At the r2SCAN level, Zr₂₄RuW₇N₄₈ in No. 8 (remark: the magnetic order is undecided) shows a maximum magnetic moment on an individual atom of 0.74 μ_B, a saturation magnetic polarisation Js of 0.02 T and an energy of the lowest non-ferromagnetic order relative to the ferromagnetic state of -1 meV per magnetic atom.

At the r2SCAN+rVV10 level, cesium tin triiodide (101) in No. 127 shows an E_surf of 0.21 J/m^2.

According to r2SCAN+U, scaled to measurement, SrCa(SO₄)₂ in No. 38 has a r2SCAN+U-derived photon energy of Mn(II) emission of 2.42 eV.

At the r2SCAN level, Zr₂Pt₂N in No. 164 shows an average volume per atom of 16.3 Å^3/atom.

According to HSE06, G-lanthanum pyrosilicate in No. 14 has a computed smallest direct band-gap energy Eg,dir of 6.94 eV.

At the the study of a defect in HSE06 (with r2SCAN+rVV10's lattice and size correction) level, the H interstitial (Hᵢ) in HgBe₂Te₃ in No. 36 shows a donor level below the CBM (HSE06) of 1.41 eV, an acceptor transition level of the defect above the valence band maximum (HSE06) of 0.42 eV, an ionisation energy of the defect's deepest level with respect to the nearer band edge (HSE06) of 0.42 eV and a HSE06 formation energy of H_i⁺ at the VBM (H₂ gas reference) of 1.37 eV.

At the r2SCAN+rVV10 level, Ca₃Mg₅F₁₆ (311̄) in No. 14 shows an E_surf of 0.64 J/m^2.

At the r2SCAN level, CuSbTe in No. 8 shows a ρ_calc of 6.10 g/cm3, an energy above the lowest-energy combination of other phases of 112 meV atom⁻¹, an E_coh of 2.87 eV atom⁻¹ and a Fermi-level density of states of 0.55 per eV per atom.

At the HSEsol level, Ge5Se4S in C2/m shows a computed VBM–CBM gap of 0.00 eV.

According to r2SCAN+rVV10, InAlP2 in P41212 has a shear modulus of elasticity of 23 GPa and an elastic modulus of 62 GPa.

According to r2SCAN, tungstic oxide in No. 122 has an average volume per atom of 16.8 Å^3/atom. As measured, WO3 (P21/c) has a volume of 13.24 Å³/atom (diffraction).

According to r2SCAN+rVV10, K3Rh9In3Sn8 in R-3m has a shear modulus of elasticity of 23 GPa and an elastic modulus of 58 GPa.

At the r2SCAN level, Hf5GaSb3 in P63/mcm shows a ρ_calc of 12.00 g/cm3, an energy above the lowest-energy combination of other phases of -8 meV atom⁻¹, an E_coh of 5.32 eV atom⁻¹ and a Fermi-level density of states of 0.35 per eV per atom. In experiments on it, the density is 12.398 g/cm³ (hexagonal, X-ray density).

At the r2SCAN level, Zr₂Ru₅Ga₂ (191) in No. 63 (remark: on (191), next to Ru and Zr) shows a r²SCAN barrier height Eb for dissociative chemisorption of gaseous N₂ of 0.22 eV, a r2SCAN E_act for N₂_ads dissociation of 1.70 eV, an ETS for N₂ dissociation in r2SCAN of 0.22 eV and a r2SCAN dissociative adsorption energy of N₂ (adjacent fragments) of -1.33 eV.

According to derived from a search for surface states (r2SCAN+rVV10), BaPbS2 in C2/c has a surface-to-bulk band gap ratio (semilocal DFT) of 98 %.

According to r2SCAN, TaWB₂ in No. 11 has a bulk modulus of 329 GPa. Measurements on Ta0.5W0.5B (alloy, Cmcm) find a bulk modulus of 337 GPa (radial X-ray diffraction in a diamond-anvil cell).

At the G0W0 with spin-orbit coupling level, Li₂(NH₃)Te in No. 12 shows a computed VBM–CBM gap of 3.93 eV.

At the r2SCAN level, Nb₉O (110) in No. 229 shows an E_surf of 2.12 J/m^2.

According to G0W0@r2SCAN, orthorhombic BeSiN2 in Pna21 has a computed lowest direct G₀W₀ quasiparticle gap including SOC of 7.59 eV and a computed G₀W₀+SOC gap difference Eg(direct) − Eg(fundamental) of 0.17 eV.

According to G0W0 with spin-orbit coupling, Ba₃BiO₅ in No. 31 has a computed VBM–CBM gap of 3.32 eV.

According to r2SCAN+rVV10, Cs₂InGaF₆ in No. 166 has a ΔHf of -2.80 eV atom⁻¹.

According to r2SCAN+rVV10, LiSnAsTe in No. 24 has a ΔHf of -0.41 eV atom⁻¹.

At the r2SCAN+U level, Cu2MgMn2O6 in C2/m shows a shear modulus of elasticity of 45 GPa and an elastic modulus of 122 GPa.

At the r2SCAN+rVV10 level, MnWSb₇(BF₄)₇F₃₆ (110) in No. 35 shows an E_surf of 0.12 J/m^2.